{"formula": "cubic AlLaO3", "sg": "Pm-3m", "case": "uniaxial strain ε = +3% along [110]", "xc": "LDA", "calculated direct band gap [eV]": 3.210, "measured": "unstrained AlLaO3 (R-3c): band gap = 5.6 eV (single crystal, optical measurement)"}
{"formula": "Y2Ge2Te5", "sg": "P-3m1", "xc": "vdW-DF-cx", "hole effective mass (harmonic mean over directions) [m0]": 0.581}
{"formula": "B20 CoGe", "xc": "PBE0", "calculated band gap E_g [eV]": 0.0, "measured": "band gap = 0 eV (metallic, no gap)"}
{"formula": "Hf3Ni4", "sg": "R-3", "xc": "PBE", "volume per atom [Å3/atom]": 15}
{"formula": "hcp Hf", "case": "uniaxial strain ε = -1% along [11-20]", "xc": "r2SCAN", "average lateral strain [%]": 0.280}
{"formula": "TiTa5Ru6", "sg": "P2/m", "xc": "PBEsol", "volume per atom [Å3/atom]": 15}
{"formula": "HfPbSe2Te2", "case": "sheet", "xc": "PBEsol", "density of electronic states g(E) within roughly 0.2 eV on either side of the Fermi level [states/eV per atom]": 0.400}
{"formula": "Pb2SiN4", "sg": "I-42d", "xc": "PBEsol", "volume per atom [Å3/atom]": 14}